First-principles data

crystal & space group & expt. & functional & cell volume per atom [A^3/atom] \\
\hline
Ca9In3O2 & P-3m1 & - & DFT (r2SCAN) & 25.7 \\
Al$_{3}$CuP$_{2}$Se$_{2}$ & P$\bar{4}$m2, tetragonal & - & hybrid DFT (HSE06) & 21.2 \\
lead(II) titanate & R$\bar{3}$, rhombohedral & PbTiO3 (P4mm): volume = 12.68 Å³/atom (298 K, diffraction) & HSE06+D3 & 14.7 \\
Ga$_{2}$C$_{4}$As$_{2}$N$_{2}$H$_{16}$S$_{7}$ & C2/c, monoclinic & - & r2SCAN+rVV10 & 13.0 \\